In2PBi [R3m], on the lattice of In2PSb; N12; softest optical mode frequency at q = 0 (negative if unstable): 12.14 1/cm
Li2InAlSe4 [I-4]; TASK; directionally averaged hole effective mass (harmonic mean): 0.772 mₑ
MgCaO2 [R-3m, no. 166]; r2SCANh; calculated direct band gap: 6.032 eV
Mg6HgO7 [Immm, no. 71]; PET-OMAD-S (machine-learned potential); modulus of rigidity (Hill average): 83.11 GPa; E_VRH: 210.0 GPa; Hill-averaged Poisson ratio: 0.263; speed of sound (longitudinal, polycrystalline): 6.959 km s⁻¹; polycrystalline transverse sound velocity: 3.945 km s⁻¹; Θ_D (elastic): 602.5 K
MgZrZn [P4/nmm, no. 129], +3.6% biaxial strain in the (001) plane, other dimensions held; HSE06 hybrid DFT; electronic DOS in a window of about ±0.2 eV centered on the Fermi energy: 0.532 states/eV per atom; energy relative to the unstrained structure: 22.54 meV per atom; average in-plane normal stress (+ tensile, − compressive): 4.175 GPa
TiMoSe4 [P-6m2]; BEEF-vdW (remark: without LO-TO splitting); top zone-centre optical mode: 325 1/cm
Pd2Cu3In3 [P-62m, no. 189]; HSE06 hybrid DFT; formation enthalpy: -0.31 eV per atom
Ca2NI [P63/mmc, no. 194], at 1 GPa; r2SCAN meta-GGA; static k value: 13.1
LiCdPSe4 [I-4, no. 82]; optB88-vdW; volume per atom: 27.2 A^3/atom
TiSn2S3Se3 [P3m1, no. 156]; r2SCAN+D3(BJ); volume per atom: 23.3 A^3/atom
MgIrGa [I4mm, no. 107], +2% biaxial strain in the (001) plane, other dimensions held; vdW-DF3-opt2; electronic DOS in a window of about ±0.2 eV centered on the Fermi energy: 0.497 states/eV per atom; mean magnitude of the group velocity on the Fermi surface: 3.564 10⁵ m/s; energy relative to the unstrained structure: 9.846 meV per atom; average in-plane normal stress (+ tensile, − compressive): 5.399 GPa
MgAu2Se4 [I41/a, no. 88]; r2SCAN+D3(BJ); directionally averaged hole effective mass (harmonic mean): 0.815 mₑ
TiPtGe [P63mc, no. 186]; PBEsol+DMFT; largest lasting magnetic moment of any d shell in the paramagnetic regime: 0.104 μB; maximum equal-time d-shell moment: 1.607 μB; quasiparticle mass renormalization: 1.183
Ca3Ag2Si [P4/mmm]; r2SCAN meta-GGA; product of resistivity and electron mean free path along the c direction: 30.15 10⁻¹⁶ Ω m²
RbMgRhH6 [F-43m]; r2SCAN meta-GGA; calculated direct band gap: 3.415 eV
CsYTe2 [P63/mmc, no. 194], on the lattice of CsLaTe2; HSE06 hybrid DFT; calculated direct band gap: 2.828 eV
IBr [P21/c], at 2 GPa; HSE06+D3(BJ) (remark: doubtful: it relaxed to a cell whose proportions differ from the given one's by over 8%); calculated direct band gap: 2.619 eV
PtAuAl4 [P4/mmm, no. 123]; DFT (PBEsol) (remark: doubtful: the cell and its end members may not have kept one structure); energy of mixing ΔE_mix (reference states: AuAl2 and PtAl2, both in space group Fm-3m): 1.548 meV per atom
TaTiVN3 [P-6, no. 174]; SevenNet-0 (machine-learned potential); c44: 56.99 GPa; Hill-averaged Poisson ratio: 0.381; speed of sound (longitudinal, polycrystalline): 6.535 km s⁻¹; polycrystalline transverse sound velocity: 2.865 km s⁻¹; Θ_D (elastic): 436.2 K
InTaO4 [C2/m, no. 12], -0.75% uniaxial strain along [010]; HSE06 hybrid DFT; volume per atom: 14.1 A^3/atom [expt.: unstrained InTaO4 (P2/c): volume 11.98 Å³/atom (diffraction)]
WVSiGe3 [Amm2, no. 38]; LAK; electronic DOS in a window of about ±0.2 eV centered on the Fermi energy: 0.340 states/eV per atom
NbW2C [Cmcm]; PET-MAD-S 1.6 (machine-learned potential); formation enthalpy: 0.04 eV per atom
Pb2Zn3CdO6 [C2, no. 5]; r2SCAN+D3(BJ); calculated band gap: 1.83 eV
Fe2CoMn2Ni [P4mm, no. 99]; HSE06 hybrid DFT (remark: doubtful: it relaxed to a cell whose proportions differ from the given one's by over 8%); electronic DOS in a window of about ±0.2 eV centered on the Fermi energy: 0.436 states/eV per atom; electron spin polarization in an energy window around E_F: -44.60 %; largest local magnetic moment (spin contribution): 3.994 μB